DFT results

GFN1-xTB (tight binding) predicts that AgCuCl2 (P3m1) (at 6 GPa) has a minimum optical phonon frequency ω_min at the Γ point (imaginary modes negative) of 20.15 cm⁻¹.
rev-vdW-DF2 predicts that monoclinic ordered Sn0.5Ge0.5S0.25Se0.75 (Pm) (pressurized to 3 GPa) has a volume per atom of 23 Å^3/atom.
SCAN predicts that trigonal VW2CN2 (P3m1) has a theoretical bandgap energy of 0.0 eV.
HSE06@PBE gives LaYNb2O8 (C2) a theoretical smallest direct gap of 5.738 eV.
PBE+D3(BJ) gives trigonal ordered W0.5Mo0.5S2 (P-3m1) (+1.5% equibiaxial strain in (0001), other strain components zero) a direction-averaged hole mass m_h (harmonic mean) of 0.667 mₑ, a total energy per atom referenced to zero strain of 6.587 meV per atom and an average of the two in-plane principal stresses (tension taken as positive) of 4.198 GPa.
rev-vdW-DF2 gives TiMoSTe3 (P3m1) an E_f of -0.6 eV atom⁻¹.
DFT-PBEsol predicts that alpha-Zr2N2S has a lattice constant a of 3.594 Å, a c of 6.371 Å, a crystallographic density D_x of 5.650 g/cm^3, a mean nearest-neighbour distance of 2.258 Å, a minimum first-shell distance around N of 2.123 Å and a largest N–ligand distance in the first coordination shell of 2.168 Å. In the lab, Zr2N2S (P-3m1) shows a = 3.605, c = 6.412 Å (diffraction).
PBE+D3(BJ) gives orthorhombic CdSn3O4 (Pmm2) (remark: doubtful) a D(E) averaged from about 0.2 eV below to about 0.2 eV above E_F of 0.069 states/eV per atom.
MACE-MPA-0 (machine-learned potential) gives hexagonal SiC (P63mc) an E_f of -0.3 eV atom⁻¹. Measurements on SiC (phase not stated) find a formation enthalpy of -15 kcal/mol (298 K).
DFT-HSE06 predicts that SiO2 (P6222) (remark: doubtful: it includes the strain energy of another functional's geometry) has a relative energy vs. the P3221 polymorph of -0.24 meV per atom.
DFT (LDA) gives orthorhombic ordered Ta0.5Nb0.5C (Pmm2) an E_f of -0.3 eV atom⁻¹.
DFT-PBEsol predicts that K2CuAsCl6 (Fm-3m) has a minimum optical phonon frequency ω_min at the Γ point (imaginary modes negative) of -43.98 cm⁻¹.
PBE+D3(BJ) gives 1T-SnSe2 a minimum optical phonon frequency ω_min at the Γ point (imaginary modes negative) of 123.4 cm⁻¹.
DFT (LDA) predicts that orthorhombic GeTiCSn (Pmm2) (ε_biax = +0.5% in the (001) plane) has a D(E) averaged from about 0.2 eV below to about 0.2 eV above E_F of 0.631 states/eV per atom.
DFT-PBE gives monoclinic Cs2Na2Sb2O5 (Cm) (ε_biax = -1% in the (010) plane) a lattice constant a of 10.56 Å, a lattice parameter b of 6.841 Å, a c of 7.749 Å, a crystallographic density D_x of 3.774 g/cm^3, a mean nearest-neighbour distance of 2.192 Å and a minimum first-shell distance around O of 1.930 Å.
WC gives Ir2AgCuAl12 (P3m1) (at 15 GPa) a D(E) averaged from about 0.4 eV below to about 0.4 eV above E_F of 0.323 states/eV per atom.
r2SCAN+rVV10 gives tetragonal ordered SrZr0.5Ti0.5O3 (P4/mmm) an E_f of -3.5 eV atom⁻¹.
DFT-PBEsol gives orthorhombic ZrTaSi4 (F222) (ε_[001] = +3%, uniaxial) a largest Zr–ligand distance in the first coordination shell of 3.316 Å and an average transverse strain of -0.577 %.
PBE+U predicts that monoclinic ordered Cs0.5K3.5FeO3 (C2/m) has an E_f of -1.4 eV atom⁻¹.
DFT-PBEsol predicts that rhombohedral Ta2Zr3Al (R32) has an E_f of 0.0 eV atom⁻¹.
PET-OMAD-S+D3(BJ) (machine-learned potential) gives orthorhombic Sc2InN3 (Immm) (ε_[010] = -2%, uniaxial) a total energy per atom referenced to zero strain of 4.633 meV per atom and a uniaxial normal stress (compression negative) of -6.713 GPa.
PET-OMAD-S (machine-learned potential) predicts that W4SiGe5 (Imm2) (remark: without LO-TO splitting) has a highest-frequency Γ mode without LO–TO splitting of 350 cm⁻¹.
PET-MAD-S 1.6 (machine-learned potential) predicts that hexagonal HfC (P-6m2) has an E − E_rocksalt of 800.0 meV per atom.
PET-OMat-S (machine-learned potential) predicts that hexagonal NbCu (P63/mmc) has a volume per atom of 17 Å^3/atom.
PBE+D3(BJ) predicts that cubic GaSb has a calculated Vickers hardness (empirical relation) of 4.616 GPa, a longitudinal wave speed c_L in a polycrystal of 4.083 km s⁻¹, a shear sound speed (polycrystalline) of 2.351 km s⁻¹ and a Θ_D (elastic) of 253.7 K. Experiment gives GaSb (F-43m) a Knoop hardness of 4.48 GPa (sphalerite, varies by 0.27 GPa with indenter orientation), a longitudinal speed of sound of 4.26 km/s (298 K), a transverse speed of sound of 2.52 km/s and a Debye temperature of 265 K.
Stillinger-Weber (force field) predicts that HgZnSTe (Pmm2) has a minimum optical phonon frequency ω_min at the Γ point (imaginary modes negative) of 83.53 cm⁻¹.
DFT-PBEsol gives CaCdZn2O4 (Amm2) (+1.5% biaxial strain in the (010) plane) a largest Zn–ligand distance in the first coordination shell of 2.025 Å and a strain component in the direction normal to (010) of -1.969 %.
DFT-PBEsol predicts that 2H-AlP has a c33 of 171.8 GPa, a c44 of 35.92 GPa, a ν_VRH of 0.283, a calculated Vickers hardness (empirical relation) of 6.656 GPa, a longitudinal wave speed c_L in a polycrystal of 7.872 km s⁻¹ and a shear sound speed (polycrystalline) of 4.330 km s⁻¹. When AlP (zincblende, F-43m) is measured, the Knoop hardness is 4.9 GPa (300 K).
rSCAN gives monoclinic NiAg3Al3 (Cm) a D(E) averaged from about 0.2 eV below to about 0.2 eV above E_F of 0.226 states/eV per atom.
DFT-PBE gives hexagonal PdRuSi (P-62m) a magnetization M of 0.0 μB per atom.
GFN1-xTB (tight binding) gives trigonal TaWMo2S8 (P3m1) a D(E) averaged from about 0.4 eV below to about 0.4 eV above E_F of 0.227 states/eV per atom, a polycrystalline shear modulus in the Voigt-Reuss-Hill approximation of 26.30 GPa, a Young's modulus E in the Hill approximation of 68.54 GPa, a c11 of 162.9 GPa, a c12 of 44.24 GPa and a c13 of 13.08 GPa.
PW91+SOC predicts that trigonal AuCu2 (P-3m1) (ε_[0001] = -2%, uniaxial) has a D(E) averaged from about 0.2 eV below to about 0.2 eV above E_F of 0.286 states/eV per atom and a Fermi-surface average of v_F of 10.47 10⁵ m/s.